DFT results

* Ga8Se5S3 (P3m1), +1% biaxial strain in the (0001) plane, other dimensions held: HSE06@PBE calculated smallest direct gap 1.687 eV
* Hf3GeO8 (C2/m): PBE+rVV10L hole mass (harmonic mean over directions) 1.986 m_e
* MnNi6Ge6 (P6/mmm): GGA-PBE largest spin moment on one atom 3.420 μB
* ZnPbSn2O6 (Cm): PW91 (remark: doubtful: it includes the strain energy of another functional's geometry) formation energy -1.41 eV per atom
* CoFe (Amm2), +1.2% biaxial strain in the (100) plane: GGA-PBEsol magnetic moment 2.15 μB per atom; vs experiment: unstrained Fe0.5Co0.5 (Pm-3m): saturation moment per atom 2.42 μB (magnetization)
* Co5Al2Cu (P3m1): EAM (force field) elastic constant C44 31.28 GPa, Poisson's ratio (Hill average) 0.340, longitudinal speed of sound in a polycrystal 4.662 km/s, transverse speed of sound in a polycrystal 2.294 km/s, elastic Debye temperature 332.4 K
* HfZrAl3C4 (P-6m2): PET-OMat-S (machine-learned potential) lowest optical phonon at the zone centre (negative if imaginary) 57.71 cm⁻¹
* Na2Al2SSe3 (P3m1): PET-OMAD-S+D3(BJ) (machine-learned potential) formation energy -0.83 eV per atom
* HfSi3C4 (P3m1), at 3 GPa: GGA-PBE lattice constant a 3.194 Å, lattice constant c 10.61 Å, density 5.509 g/cm³, mean distance to the nearest neighbour 1.920 Å, shortest distance from C to its first shell of neighbours 1.853 Å, longest distance from C to its first shell of neighbours 2.068 Å
* FeCo3 (Pmmm): GGA-PBEsol volume 10.6 Å³ per atom
* GeCuPF (P4/mmm): LDA (VWN) density of states within about 0.2 eV of the Fermi level 0.173 states/eV per atom, mean Fermi velocity 10.90 10⁵ m/s
* MgTaNbO6 (P4_2nm): GGA-PBEsol mean electronic relative permittivity 5.556, long-wavelength refractive index (mean over directions) 2.357, birefringence (extraordinary less ordinary index) 0.104